Calculations on rock-salt HfN (-0.8% uniaxial strain along [110]) with r²SCAN yield a mean atomic volume of 12 Å3/atom. In experiments on unstrained HfN (Fm-3m), the volume is 11.53 Å³/atom (diffraction).